We ran DFT-PBE on orthorhombic TiWO5 in Pmn21 (+1% [010] uniaxial strain) and found that its lattice constant a is 3.798 Å, its lattice constant b is 3.979 Å, its lattice constant c is 12.62 Å, its density is 5.426 g/cm³, its mean distance to the nearest neighbour is 1.803 Å and its shortest distance from O to its first shell of neighbours is 1.682 Å.
When tetragonal Hf2TiMoN4 in P4mm (P = 6 GPa) is calculated with DFT (r2SCAN), the lattice constant a is 3.105 Å, the lattice constant c is 8.785 Å, the density is 10.92 g/cm³, the mean distance to the nearest neighbour is 2.106 Å, the shortest distance from Hf to its first shell of neighbours is 2.107 Å and the longest distance from Hf to its first shell of neighbours is 2.347 Å.
We ran DFT-PBEsol on tetragonal AuLi2AsTe4 in P-42m (-0.8% isotropic strain within the (110) plane) and found that its lattice constant a is 6.177 Å, its lattice constant c is 6.178 Å, its density is 5.609 g/cm³, its mean distance to the nearest neighbour is 2.659 Å, its shortest distance from Au to its first shell of neighbours is 2.678 Å and its longest distance from Au to its first shell of neighbours is 2.687 Å.
We ran rev-vdW-DF2 on orthorhombic Ga2B2N3P in Pmm2 and found that its lattice constant a is 2.764 Å, its lattice constant b is 6.031 Å, its lattice constant c is 5.824 Å, its density is 4.002 g/cm³ and its mean distance to the nearest neighbour is 1.624 Å.
We ran DFT-PBEsol on tetragonal ordered PbHf0.5Zr0.5O3 in I4mm and found that its lattice constant a is 5.811 Å, its lattice constant c is 8.419 Å, its density is 9.114 g/cm³ and its mean distance to the nearest neighbour is 2.130 Å.
We ran DFT (r2SCAN) on trigonal Sn2Ge5Si5 in P3m1 and found that its lattice constant a is 4.050 Å, its lattice constant c is 19.86 Å, its density is 4.361 g/cm³ and its mean distance to the nearest neighbour is 2.424 Å.
We ran DFT-PBEsol on tetragonal SrAg2Si2 in I4/mmm (+3% isotropic strain within the (001) plane) and found that its lattice constant a is 4.470 Å, its lattice constant c is 10.11 Å, its density is 5.910 g/cm³, its mean distance to the nearest neighbour is 2.655 Å, its shortest distance from Ag to its first shell of neighbours is 2.616 Å and its longest distance from Ag to its first shell of neighbours is 2.616 Å. In the lab, unstrained SrAg2Si2 (I4/mmm) shows a = 4.383, c = 10.464 Å (X-ray powder diffraction). In the lab, unstrained SrAg2Si2 (ThCr2Si2 type, I4/mmm) shows a density of 5.94 g/cm³ (X-ray density, X-ray diffraction).
We ran DFT-PBEsol on orthorhombic ordered Hf0.5Ti0.5Si in Cmmm (P = 20 GPa) and found that its lattice constant a is 3.625 Å, its lattice constant b is 4.121 Å, its lattice constant c is 7.418 Å, its density is 8.469 g/cm³, its mean distance to the nearest neighbour is 2.559 Å and its shortest distance from Si to its first shell of neighbours is 2.525 Å.
We ran DFT-PBEsol on δ2-molybdenum mononitride and found that its lattice constant a is 2.897 Å, its lattice constant c is 5.435 Å, its density is 9.244 g/cm³, its mean distance to the nearest neighbour is 2.155 Å, its shortest distance from N to its first shell of neighbours is 2.155 Å and its longest distance from N to its first shell of neighbours is 2.155 Å. When MoN (hexagonal) is measured, the density is 9.18 g/cm³ (theoretical density).
We ran DFT-PBE on Sn4Ge3 in C2/m (-2.4% biaxial strain in the (010) plane) and found that its lattice constant a is 13.13 Å, its lattice constant b is 4.533 Å, its lattice constant c is 6.575 Å, its density is 6.537 g/cm³, its mean distance to the nearest neighbour is 2.893 Å and its shortest distance from Sn to its first shell of neighbours is 2.950 Å.
We ran DFT-PBE on Pr2Ni2Cd in P4/mbm and found that its lattice constant a is 7.517 Å and its lattice constant c is 3.903 Å. Measurements on it find a = 7.529, c = 3.809 Å (single crystal, single-crystal X-ray diffraction).
We ran DFT-PBE on MoO2Se in P4/mmm (at 5 GPa) and found that its lattice constant a is 3.750 Å, its lattice constant c is 5.025 Å, its density is 4.864 g/cm³, its mean distance to the nearest neighbour is 2.034 Å, its shortest distance from Se to its first shell of neighbours is 2.512 Å and its longest distance from Se to its first shell of neighbours is 2.512 Å.
We ran DFT-PBE on trigonal CaMg2Sb2 in P-3m1 and found that its lattice constant a is 4.688 Å, its lattice constant c is 7.584 Å, its density is 3.822 g/cm³ and its mean distance to the nearest neighbour is 2.951 Å. Experimentally, CaMg2Sb2 (P-3m1) has a = 4.649, c = 7.561 Å (polycrystal, powder X-ray diffraction) and a density of 3.95 g/cm³ (Al2CaSi2 type, direct density measurement).
When rhombohedral Ca6MgTl in R-3m (+1.5% isotropic strain within the (0001) plane) is calculated with DFT (r2SCAN), the lattice constant a is 5.889 Å, the lattice constant c is 28.32 Å, the density is 2.748 g/cm³, the mean distance to the nearest neighbour is 3.501 Å, the shortest distance from Tl to its first shell of neighbours is 3.405 Å and the longest distance from Tl to its first shell of neighbours is 3.576 Å.
We ran DFT-PBEsol on sinoite (disilicon dinitride oxide) (-2.4% isotropic strain within the (001) plane) and found that its lattice constant a is 8.716 Å, its lattice constant b is 5.388 Å, its lattice constant c is 4.888 Å, its density is 2.899 g/cm³, its mean distance to the nearest neighbour is 1.663 Å and its shortest distance from Si to its first shell of neighbours is 1.625 Å. Experiment gives Si2N2O (Cmc21) a = 8.871, b = 5.491, c = 4.85 Å (diffraction, on the paper's own axes). Experiment gives unstrained Si2N2O (Cmc21) a density of 2.8 g/cm³ (theoretical (fully dense) density).
When Sn4S7Se in Pm is calculated with PBE+D3(BJ), the lattice constant a is 6.385 Å, the lattice constant b is 3.688 Å, the lattice constant c is 11.69 Å, the density is 4.694 g/cm³, the mean distance to the nearest neighbour is 2.595 Å and the β of the conventional cell is 90.00 °.
We ran DFT-PBEsol on cubic ordered Cs0.5Li0.5TaO3 in Fm-3m (P = 2.5 GPa) and found that its lattice constant a is 8.011 Å, its density is 7.722 g/cm³, its mean distance to the nearest neighbour is 2.169 Å and its mean distance from the Cs site to its 12 nearest neighbours is 2.832 Å.
When monoclinic InAl5P6 in Cm (-1% [010] uniaxial strain) is calculated with DFT-PBE, the lattice constant a is 20.53 Å, the lattice constant b is 3.898 Å, the lattice constant c is 6.472 Å, the density is 2.793 g/cm³, the mean distance to the nearest neighbour is 2.389 Å and the shortest distance from In to its first shell of neighbours is 2.515 Å.
When γ-yttrium disilicate in P21/c is calculated with DFT-PBEsol, the lattice constant a is 4.708 Å, the lattice constant b is 10.82 Å, the lattice constant c is 5.570 Å, the density is 4.073 g/cm³, the mean distance to the nearest neighbour is 1.745 Å and the β of the conventional cell is 96.00 °. As measured, it has a density of 4.04 g/cm³ (γ, theoretical density).
We ran DFT-PBE on orthorhombic TaNbCN in Pmm2 (+2% [010] uniaxial strain) and found that its lattice constant a is 2.998 Å, its lattice constant b is 5.862 Å, its lattice constant c is 5.189 Å, its density is 10.92 g/cm³, its mean distance to the nearest neighbour is 2.249 Å and its shortest distance from N to its first shell of neighbours is 2.233 Å.
When MgCd2Se3 in P21 (-1% uniaxial strain along [010]) is calculated with DFT (r2SCAN), the lattice constant a is 4.324 Å, the lattice constant b is 7.010 Å, the lattice constant c is 11.25 Å, the density is 4.823 g/cm³, the mean distance to the nearest neighbour is 2.598 Å and the shortest distance from Cd to its first shell of neighbours is 2.650 Å.
We ran DFT-PBE on monoclinic CrFe2P12 in P21/c and found that its lattice constant a is 4.710 Å, its lattice constant b is 13.72 Å, its lattice constant c is 7.078 Å and its β of the conventional cell is 101.5 °.
When rhombohedral BaSc2HfO6 in R32 is calculated with DFT-PBE, the lattice constant a is 5.735 Å, the lattice constant c is 14.29 Å, the density is 6.141 g/cm³ and the mean distance to the nearest neighbour is 2.069 Å.
When HfZr2TiN4 in P2/m (+3.6% biaxial strain in the (001) plane) is calculated with DFT (r2SCAN), the lattice constant a is 5.683 Å, the lattice constant b is 3.292 Å, the lattice constant c is 5.406 Å, the density is 8.156 g/cm³, the mean distance to the nearest neighbour is 2.266 Å and the shortest distance from N to its first shell of neighbours is 2.251 Å.